Ag2Sn3Se8 (space group C2/m)
functional: PET-MAD-S 1.6 (machine-learned potential)
mean atomic volume: 26 Å³/atom

BaCoS<sub>2</sub>O<sub>8</sub> (space group No. 12)
functional: DFT (PBEsol)
mean atomic volume: 14 Å³/atom

Ti<sub>3</sub>Mo<sub>5</sub> (space group No. 229)
functional: r2SCAN meta-GGA
mean atomic volume: 16 Å³/atom

Ta<sub>3</sub>WAs<sub>4</sub> (space group No. 9)
functional: SevenNet-l3i5 (machine-learned potential)
remark: doubtful: it relaxed to a cell whose proportions differ from the given one's by over 8%
mean atomic volume: 17 Å³/atom

HfPtCuIn (space group No. 216)
functional: PET-OMat-S (machine-learned potential)
mean atomic volume: 17 Å³/atom

CuAgHPS<sub>4</sub> (space group No. 1)
functional: OFR2
mean atomic volume: 18 Å³/atom

Ni<sub>8</sub>ZnSi<sub>2</sub> (space group No. 71)
functional: PET-OMAD-S (machine-learned potential)
mean atomic volume: 11 Å³/atom

Cs2MoOF5 (space group I4mm)
functional: PET-OMat-S (machine-learned potential)
mean atomic volume: 23 Å³/atom

Nb5In (space group P4/mmm)
functional: PET-OMAD-S (machine-learned potential)
mean atomic volume: 18 Å³/atom

Zn<sub>6</sub>S<sub>5</sub>Te (space group No. 5)
functional: HSE06 hybrid DFT
mean atomic volume: 21 Å³/atom

Hf<sub>2</sub>VC<sub>3</sub> (space group No. 164)
functional: PET-OMat-S (machine-learned potential)
mean atomic volume: 11 Å³/atom

FeBiO<sub>4</sub> (space group No. 65)
functional: HSE06 hybrid DFT
mean atomic volume: 12 Å³/atom

Ca<sub>2</sub>Mg<sub>3</sub>Ir (space group No. 194)
functional: DFT (PBEsol)
mean atomic volume: 23 Å³/atom

VRuTe<sub>3</sub> (space group No. 148)
functional: DFT (PBEsol)
mean atomic volume: 22 Å³/atom

NbV<sub>5</sub>C<sub>4</sub> (space group No. 83)
functional: r2SCAN-L
mean atomic volume: 10 Å³/atom

MgCd<sub>4</sub>Se<sub>2</sub>Te<sub>3</sub> (space group No. 160)
functional: DFT-LDA
mean atomic volume: 31 Å³/atom

Ge<sub>3</sub>SiO<sub>8</sub> (space group No. 10)
functional: rigid-ion Morse (force field)
mean atomic volume: 9 Å³/atom

CaHF (space group Pmc21)
functional: r2SCAN meta-GGA
mean atomic volume: 12 Å³/atom

CoOsF6 (space group R-3)
functional: r2SCAN+rVV10
mean atomic volume: 12 Å³/atom

CsTiSeS2 (space group P-1)
functional: HSE06 hybrid DFT
mean atomic volume: 32 Å³/atom

Ra<sub>2</sub>CaWO<sub>6</sub> (space group No. 225)
functional: DFT (PBEsol)
mean atomic volume: 15 Å³/atom

TiVRhGa (space group F-43m)
functional: r2SCAN meta-GGA
mean atomic volume: 14 Å³/atom

rutile TiO2 (space group P42/mnm)
functional: MACE-MPA-0 (machine-learned potential)
mean atomic volume: 11 Å³/atom
experiment: volume 10.41 Å³/atom (diffraction)

InBiTe2 (space group Cm)
functional: r2SCAN meta-GGA
mean atomic volume: 36 Å³/atom